{"compound": "rhombohedral Cd2AsCl", "space_group": "R-3m, #166", "method": "GGA-PBE", "volume [Å^3/atom]": 24.6}
{"compound": "rhombohedral LiNiOS", "space_group": "R3m, #160", "system": "at 16 GPa", "method": "MACE-MPA-0 (machine-learned potential)", "volume [Å^3/atom]": 10.1}
{"compound": "monoclinic Fe3Ni2", "space_group": "C2/m, #12", "system": "-1.2% biaxial strain in the (100) plane", "method": "EAM (force field)", "volume [Å^3/atom]": 11.0}
{"compound": "monoclinic InGaSeTe", "space_group": "Cm, #8", "system": "-1.5% biaxial strain in the (100) plane", "method": "GGA-PBEsol", "volume [Å^3/atom]": 24.2}
{"compound": "bismite (bismuth trioxide)", "system": "+3% biaxial strain in the (010) plane", "method": "GGA-PBEsol", "volume [Å^3/atom]": 16.7, "experiment": "unstrained Bi2O3 (P21/c): volume = 16.47 Å³/atom (diffraction)"}
{"compound": "MgAuGa", "space_group": "P-62m", "system": "+2% biaxial strain in the (11-20) plane", "method": "GGA-PBEsol", "volume [Å^3/atom]": 17.8, "experiment": "unstrained MgAuGa (P-62m): volume = 17.62 Å³/atom (296 K, diffraction)"}
{"compound": "monoclinic Ta2TiVC4", "space_group": "C2/m, #12", "method": "PET-OMAD-S (machine-learned potential)", "volume [Å^3/atom]": 10.1}
{"compound": "tetragonal NbVN2", "space_group": "P4/mmm, #123", "method": "SevenNet-l3i5 (machine-learned potential)", "volume [Å^3/atom]": 10.1}
{"compound": "monoclinic Co2PtNiSi4", "space_group": "Pm, #6", "system": "at 4.5 GPa", "method": "GGA-PBEsol", "volume [Å^3/atom]": 12.2}
{"compound": "trigonal Ga6PAs5", "space_group": "P3m1, #156", "system": "+2.4% biaxial strain in the (10-10) plane", "method": "r2SCAN meta-GGA", "volume [Å^3/atom]": 23.1}
{"compound": "tetragonal MgAl2HfO6", "space_group": "I-42m, #121", "method": "MACE-MPA-0 (machine-learned potential)", "volume [Å^3/atom]": 9.7}
{"compound": "orthorhombic MnFeNiO4", "space_group": "Imma, #74", "method": "MACE-MPA-0 (machine-learned potential)", "volume [Å^3/atom]": 11.1}
{"compound": "orthorhombic SnPb3S4", "space_group": "Cmmm, #65", "system": "at 4 GPa", "method": "r2SCAN meta-GGA", "volume [Å^3/atom]": 24.4}
{"compound": "tetragonal Hf4CN2", "space_group": "I4/mmm, #139", "method": "r2SCAN meta-GGA", "volume [Å^3/atom]": 13.5}
{"compound": "HfTi3Si4", "space_group": "Pmmm", "system": "+1% uniaxial strain along [010]", "method": "GGA-PBEsol", "volume [Å^3/atom]": 14.9}
{"compound": "GeCoSi", "space_group": "F-43m", "method": "GGA-PBEsol", "volume [Å^3/atom]": 13.5}
{"compound": "monoclinic BiGa2AlN4", "space_group": "Pm, #6", "method": "PET-OMAD-S+D3(BJ) (machine-learned potential)", "volume [Å^3/atom]": 12.7}
{"compound": "trigonal C3Si5", "space_group": "P3m1, #156", "method": "GFN1-xTB (tight binding)", "volume [Å^3/atom]": 13.6}
{"compound": "monoclinic BaZnOSe", "space_group": "Pm, #6", "method": "SevenNet-l3i5 (machine-learned potential)", "volume [Å^3/atom]": 23.3}
{"compound": "monoclinic SnPtS4", "space_group": "C2/m, #12", "system": "+1.5% biaxial strain in the (001) plane", "method": "PET-MAD-S 1.6+D3(BJ) (machine-learned potential)", "volume [Å^3/atom]": 21.4}
{"compound": "rhombohedral BiSb3Se3Te3", "space_group": "R3m, #160", "method": "rev-vdW-DF2", "volume [Å^3/atom]": 30.3}
{"compound": "orthorhombic InGaAsP", "space_group": "Pmm2, #25", "method": "PET-OMAD-S (machine-learned potential)", "volume [Å^3/atom]": 24.0}
{"compound": "C14 Laves phase NbFe2", "system": "-1% biaxial strain in the (0001) plane", "method": "PET-OMat-S (machine-learned potential)", "volume [Å^3/atom]": 12.9}
{"compound": "B1 gallium(III) arsenide", "method": "GFN1-xTB (tight binding)", "volume [Å^3/atom]": 19.6, "experiment": "GaAs (F-43m): volume = 22.59 Å³/atom (diffraction)"}
{"compound": "orthorhombic K2AgSb", "space_group": "Cmcm, #63", "method": "PBE+U", "volume [Å^3/atom]": 35.3, "experiment": "K2AgSb (C2221): volume = 33.97 Å³/atom (diffraction)"}
{"compound": "cubic BaSrHfPbO6", "space_group": "F-43m, #216", "method": "GGA-PBE", "volume [Å^3/atom]": 15.2}
{"compound": "rhombohedral Mg3Zn4O7", "space_group": "R3m, #160", "system": "R3m order with 29% unlike pairs", "method": "SevenNet-l3i5 (machine-learned potential)", "volume [Å^3/atom]": 12.3}
{"compound": "alpha-chromic oxide", "system": "+2% biaxial strain in the (10-10) plane", "method": "rigid-ion Morse (force field)", "volume [Å^3/atom]": 10.1, "experiment": "unstrained Cr2O3 (R-3c): volume = 9.64 Å³/atom (diffraction)"}
{"compound": "rhombohedral MgZn4S5", "space_group": "R3m, #160", "system": "at 4 GPa", "method": "PET-MAD-S 1.6 (machine-learned potential)", "volume [Å^3/atom]": 19.2}
{"compound": "rhombohedral Ba2STe", "space_group": "R-3m, #166", "system": "-1.5% biaxial strain in the (0001) plane", "method": "PET-OMAD-S+D3(BJ) (machine-learned potential)", "volume [Å^3/atom]": 34.6}
{"compound": "Bi3Te2S", "space_group": "P-3m1", "system": "-2.4% biaxial strain in the (0001) plane", "method": "PBE+D3+SOC", "volume [Å^3/atom]": 31.5}
{"compound": "beta-Cr2N", "space_group": "P-31m", "method": "DFT-LDA", "volume [Å^3/atom]": 9.2, "experiment": "volume = 9.97 Å³/atom (diffraction)"}